First-principles data

Crystal & Space group & Case & Functional & Remark & Result & lab value \\
\hline
Ta3S2 & I4/mmm & - & LDA & - & energy of formation -0.88 eV per atom & - \\
In$_{4}$NP$_{2}$As & Pm & - & GGA-PBEsol & - & elastic Debye temperature 276.6 K & - \\
SrAuPtSi$_{2}$ & I$\bar{4}$m2 & - & PET-OMAD-S (machine-learned potential) & without LO-TO splitting & top optical phonon 348 cm⁻¹ & - \\
2H-tungsten diselenide & - & uniaxial strain ∥ [11$\bar{2}$0]: +1% & MACE-MPA-0+D3(BJ) (machine-learned potential) & - & volume 20.7 Å³ per atom & unstrained WSe2 (P63/mmc): volume = 20.15 Å³/atom (diffraction) \\
MgCd$_{2}$ZnS$_{4}$ & Pm & - & HSE & - & highest zone-centre vibration of the computed cell 348.6 cm⁻¹ & - \\
NbNi$_{4}$ & I4/m & - & PET-OMat-S (machine-learned potential) & - & energy of formation -0.20 eV per atom & - \\
HfPdZn$_{4}$ & P6/mmm & - & LDA & - & computed band gap 0.00 eV & - \\
RuIn$_{3}$ & P4$_{2}$/mnm & uniaxial strain ∥ [110]: +0.8% & r²SCAN & - & mean transverse strain -0.242 % & - \\
InAl$_{3}$N$_{3}$P & Amm2 & with the lattice vectors of GaAl$_{3}$N$_{3}$P & HISS & - & computed band gap 0.00 eV & - \\
silver cyanide & P6mm & - & optB88-vdW & - & volume 17.2 Å³ per atom & - \\
Ca2Co4B4ON & Cmmm & - & r²SCAN & - & volume 10.2 Å³ per atom & - \\
SnAgSb & P4/nmm & - & r2SCAN+rVV10 & doubtful: it includes the strain energy of another functional's geometry & energy of formation 0.13 eV per atom & - \\